How well do first-principles methods describe SrAlSiH (P3m1)?

Lattice constant a
- calculated, rVV10: 4.228 Å
- calculated, r2SCAN meta-GGA: 4.215 Å
- calculated, HSE06 hybrid DFT: 4.213 Å
- calculated, DFT (PBEsol): 4.204 Å
- lab: 4.214 Å (powder)

Band gap
- calculated, SCAN: 0.86 eV
- calculated, revPBE: 0.55 eV
- calculated, r2SCAN meta-GGA: 0.90 eV
- calculated, GLLB-SC: 1.45 eV
- calculated, GW (G₀W₀@r2SCAN): 1.28 eV
- calculated, HSE06@PBE: 1.04 eV
- calculated, GW (G₀W₀@PBE): 0.98 eV
- calculated, DFT-LDA: 0.37 eV
- calculated, DFT (PBE): 0.72 eV
- calculated, DD-r2SCANH with spin-orbit coupling: 1.23 eV
- calculated, rVV10: 0.73 eV
- calculated, HSE06 hybrid DFT: 1.13 eV
- calculated, DFT (PBEsol): 0.42 eV
- calculated, HLE17: 1.25 eV
- lab: 0.63 eV (powder, optical absorption)

Lattice constant c
- calculated, r2SCAN meta-GGA: 4.971 Å
- calculated, HSE06 hybrid DFT: 4.951 Å
- calculated, rVV10: 4.994 Å
- calculated, DFT (PBEsol): 4.796 Å
- lab: 4.952 Å (powder)